DFT results

## Sr4Ni3P (Pmm2)
DFT (PBEsol) results
volume: 24.8 Å³/atom

## Cu₅AuSn₂ (#38), -1.5% (001) biaxial strain
r2SCAN meta-GGA results
density of states within about 0.2 eV of the Fermi level: 0.243 states/eV per atom
energy relative to the unstrained cell: 3.036 meV/atom
mean in-plane stress, positive in tension: -2.129 GPa

## AmBr₃ (#176)
r2SCAN meta-GGA results
remark: doubtful
density of states within about 0.2 eV of the Fermi level: 1.173 states/eV per atom
spin polarisation near the Fermi level: 100 %

## In2CoNiSn2 (R3m), +0.8% biaxial strain in the (11-20) plane
r2SCAN-L results
density of states within about 0.2 eV of the Fermi level: 0.582 states/eV per atom

## C₄H₄I₂ZnN₂ (#74), 1.5 GPa
optB88-vdW results
hole mass (harmonic mean over directions): 0.580 m_e

## C10H24N2NiO6 (C2), at 4 GPa
r2SCAN+SOC results
largest spin moment on one atom: 1.656 μB
largest orbital moment on one atom, in size: 0.075 μB

## MnB₄ (#58)
DFT (PBEsol) results
magnetic moment: 0.11 μB/atom

## TiTa₂W₅ (#6)
PBEsol+DMFT results
largest lasting moment of a d shell in the paramagnet: 0.140 μB
largest instantaneous moment of a d shell: 1.588 μB
mass enhancement of the quasiparticles: 1.035

## La4NbAs2Te (P2/m)
r2SCAN meta-GGA results
density: 6.219 g/cm³
mean distance to the nearest neighbour: 2.993 Å
lattice constant a: 7.719 Å
lattice constant b: 4.285 Å
lattice constant c: 7.797 Å
β of the conventional cell: 106.5 °

## ordered Cd₂SnS₁.₅Te₁.₅ (#156)
r2SCAN meta-GGA results
density of states within about 0.4 eV of the Fermi level: 0.155 states/eV per atom

## NaSrHfNbO₆ (#216), +1% (001) biaxial strain
r2SCAN meta-GGA results
remark: doubtful
hole mass (harmonic mean over directions): 1.476 m_e

## ScPt6Cd (P4/mmm)
r2SCAN meta-GGA results
bulk modulus: 214 GPa

## L12 Ag₃In, [110] axis strained uniaxially by -1.2%
vdW-DF2 results
density of states within about 0.2 eV of the Fermi level: 0.348 states/eV per atom
mean Fermi velocity: 10.89 10⁵ m/s
energy relative to the unstrained cell: -0.337 meV/atom
uniaxial stress, positive in tension: -0.123 GPa

## ordered NaLiMg₀.₅Zn₀.₅Te₂ (#8), [010] axis strained uniaxially by +2.4%
r2SCAN+rVV10 results
volume: 27.0 Å³/atom

## InBi (#187), [0001] axis strained uniaxially by +1%
WC results
computed band gap: 0.00 eV

## Rh5Al3 (Cmmm)
DFT (PBEsol) results
formation energy: -0.74 eV/atom

## CrCu4 (I4/m), on the lattice of CrIr4
DFT (PBEsol) results
density of states within about 0.2 eV of the Fermi level: 0.541 states/eV per atom
spin polarisation near the Fermi level: 24.97 %
largest spin moment on one atom: 3.261 μB

## PtTe2 (P-3m1), -1% biaxial strain in the (0001) plane
r2SCAN meta-GGA results
lattice constant a: 4.006 Å
mean distance to the nearest neighbour: 2.696 Å
shortest distance from Te to its first shell of neighbours: 2.696 Å
longest distance from Te to its first shell of neighbours: 2.696 Å
expt.: unstrained PtTe2 (CdI2 type (C6), P-3m1): a = 4.01, c = 5.2 Å

## MgHfBi (#129)
r2SCAN meta-GGA results
lattice constant a: 4.348 Å
lattice constant c: 7.548 Å
density: 9.582 g/cm³
mean distance to the nearest neighbour: 3.018 Å

## YZn2SbO6 (R3)
r2SCAN meta-GGA results
remark: doubtful
hole mass (harmonic mean over directions): 4.085 m_e

## WSnS₄ (#187)
rev-vdW-DF2 results
computed band gap: 0.00 eV

## Heusler TaCo₂Al, +2% (110) biaxial strain
r2SCAN meta-GGA results
magnetic moment: 0.50 μB/atom
expt.: unstrained TaCo2Al (Fm-3m): saturation moment per atom = 0.375 μB

## ordered In₀.₇₅Ga₀.₂₅P₀.₇₅Sb₀.₂₅ (#8), [010] axis strained uniaxially by +1.5%
PET-OMAD-S (machine-learned potential) results
energy relative to the unstrained cell: 1.107 meV/atom
uniaxial stress, positive in tension: 0.966 GPa

## Sn₇S₅SeTe (#160)
r2SCAN meta-GGA results
formation energy: -0.37 eV/atom

## Ta4Se3S5 (R3m)
DFT-LDA results
remark: doubtful: it includes the strain energy of another functional's geometry
energy relative to the Cm order with 58% unlike pairs: 1.665 meV/atom

## Sc3RuGa3Ge2 (P-62m)
r2SCAN meta-GGA results
density: 6.261 g/cm³
mean distance to the nearest neighbour: 2.648 Å
lattice constant a: 6.665 Å
lattice constant c: 4.070 Å
mean distance from the Ru site to its 9 nearest neighbours: 2.642 Å

## Ti₂TaIr (#40)
LAK results
density of states within about 0.2 eV of the Fermi level: 0.860 states/eV per atom

## Lu₂Mo₂C₃ (#12)
PBEsol+SOC results
computed band gap: 0.00 eV

## hexagonal VSi₂, -0.5% (112̄0) biaxial strain
DFT (PBEsol) results
volume: 12.3 Å³/atom
expt.: unstrained VSi2 (P6422): volume = 12.82 Å³/atom (diffraction)

## C₄H₁₁NO₂Se (#31), using the C₄H₁₁NO₂S cell parameters
r2SCAN+D3(BJ) results
hole mass (harmonic mean over directions): 1.330 m_e

## FeMoSe4 (P2/c)
DFT (PBEsol) results
mean distance from the Fe site to its 6 nearest neighbours: 2.336 Å

## MgSn₂O₃ (#12)
HSE06+D3 results
computed band gap: 2.36 eV